monoclinic manganese(II) metasilicate (MnSiO3) in P2_1/c, #14 | r2SCANh | unit-cell parameter a 9.548 Å | cell parameter along the b axis 9.232 Å | c 5.322 Å | lattice parameter β 102.51 deg
half-Heusler DyNiSb | RPBE | unit-cell parameter a 6.414 Å; vs experimental value: a = 6.298 Å (powder)